Simulation summary

Bi2Te3 in P-3m1 (+2% biaxial strain in the (0001) plane, other dimensions held) was studied in rev-vdW-DF2, where its direction-averaged hole mass mh (harmonic mean) equals 0.278 m_e, its energy difference ΔE with respect to the unstrained lattice equals 5.281 meV atom⁻¹ and its average in-plane normal stress (+ tensile, − compressive) equals 1.392 GPa. Experiment gives unstrained Bi2Te3 (R-3m) a hole mass of 0.21 m_e (300 K).
Within AM05, FePt4Zn in P4/mmm (-3% biaxial strain in the (001) plane) is found to have a net magnetic moment μ of 0.58 μ_B/atom.
hexagonal LaFe2Ga in P63/mmc, no. 194 (cell parameters taken from LaFe2Si) was studied in PET-OMat-S (machine-learned potential), where its GH equals 31.92 GPa, its VRH Young's modulus equals 87.64 GPa, its C11 equals 233.4 GPa, its C12 equals 124.4 GPa, its C13 equals 59.12 GPa and its C33 equals 141.4 GPa.
NiCu in P3m1 was studied in DFT-LDA, where its V/N equals 10.5 Å^3/atom.
tetragonal Ta5Mo3 in P4/mmm, no. 123 was studied in r2SCAN meta-GGA, where its formation enthalpy equals -0.17 eV atom⁻¹.
tetragonal La2Cu3Sn6 in I4mm, no. 107 was studied in PET-OMat-S (machine-learned potential), where its formation enthalpy equals -0.42 eV atom⁻¹.
K2Sn2O5 in C2/m was studied in DFT (PBEsol) (remark: doubtful), where its direction-averaged hole mass mh (harmonic mean) equals 4.450 m_e.
Within HSE06 hybrid DFT, BiInSb2Te6 in C2 (Imm2 order with 67% unlike pairs) is found to have a DOS within ~0.4 eV of EF of 0.349 states/eV per atom.
orthorhombic SrCaSc4O8 in Amm2, no. 38 was studied in M06-SX, where its calculated electronic band gap equals 4.96 eV.
Within r2SCAN meta-GGA, rhombohedral La2MoWN6 in R3, no. 146 is found to have a V/N of 13.1 Å^3/atom.
hexagonal FeCo7 in P-6m2, no. 187 was studied in DFT (PBEsol), where its frequency of the lowest Γ-point optical mode (negative values denote imaginary frequencies) equals 133.1 cm⁻¹.
Within r2SCAN meta-GGA, RhCo3Ag3Cu in P-4m2 (remark: doubtful: it relaxed to a cell whose proportions differ from the given one's by over 8%) is found to have a reflectance at 589 nm of 64.00 %, a refractive index at 589 nm of 2.121, an Im(ñ) at 589 nm of 3.719, a refractive index at 193 nm of 1.300 and an Im(ñ) at 193 nm of 1.509.
Within r²SCAN+D3(BJ), trigonal TlGaSTe in P3m1, no. 156 (ε_biax = +1% in the (0001) plane) is found to have a V/N of 29.2 Å^3/atom.
LuHBrI in P3m1 was studied in optPBE-vdW (remark: doubtful: it includes the strain energy of another functional's geometry), where its formation enthalpy equals -1.50 eV atom⁻¹.
tetragonal Fe2PtAl3 in P4/mmm, no. 123 (+1% uniaxial deformation along [100]) was studied in DFT-LDA, where its DOS within ~0.2 eV of EF equals 0.752 states/eV per atom, its near-EF spin polarization equals -34.81 % and its largest on-site spin moment equals 0.257 μB.
cubic PoCl2 in Fm-3m, no. 225 was studied in PBEsol+SOC, where its V/N equals 29.4 Å^3/atom. In the lab, PoCl2 (Pmmm) shows a volume of 23.77 Å³/atom (diffraction).
La4HF3Cl8 in Imm2 (at 0.5 GPa) was studied in HSE12, where its calculated electronic band gap equals 5.87 eV.
SnSiO4 in F-43m was studied in TASK, where its calculated electronic band gap equals 5.19 eV.
monoclinic K2NaAg3C6 in C2/m, no. 12 was studied in GW (G0W0@HSE06), where its calculated electronic band gap equals 4.10 eV.
Within OFR2, double perovskite BaNdMn2O6 (remark: doubtful: the cell isn't fully relaxed) is found to have a V/N of 11.5 Å^3/atom.
tetragonal SrAg4Ge3 in P4/mmm, no. 123 was studied in MACE-MPA-0 (machine-learned potential), where its V/N equals 21.5 Å^3/atom.
Within r2SCAN meta-GGA, trigonal MgCd2HgS4 in P3m1, no. 156 is found to have a V/N of 24.9 Å^3/atom.
rhombohedral YPo in R-3m, no. 166 was studied in TM, where its DOS within ~0.4 eV of EF equals 0.649 states/eV per atom.
tetragonal TiTe3 in P4/mmm, no. 123 (ε_biax = +2% in the (110) plane) was studied in SCAN+rVV10, where its DOS within ~0.2 eV of EF equals 0.485 states/eV per atom, its average Fermi velocity equals 7.982 10⁵ m/s, its near-EF spin polarization equals 45.50 %, its largest on-site spin moment equals 1.654 μB, its energy difference ΔE with respect to the unstrained lattice equals 11.02 meV atom⁻¹ and its average in-plane normal stress (+ tensile, − compressive) equals 2.917 GPa.